Task: estimate the MACE-MPA-0 (machine-learned potential) result for Au3Mg (space group I4/mmm, No. 139) (+1% uniaxial strain along [001]).
Answer: mean atomic volume 17.9 Å³/atom
In experiments on unstrained Au3Mg (Cmcm), the volume is 16.92 Å³/atom (diffraction).

Q: What does SevenNet-l3i5 (machine-learned potential) give for ordered Ba0.5Sr0.5Co2P4 (space group P4/mmm, No. 123)?
A: The mean atomic volume is 17.1 Å³/atom.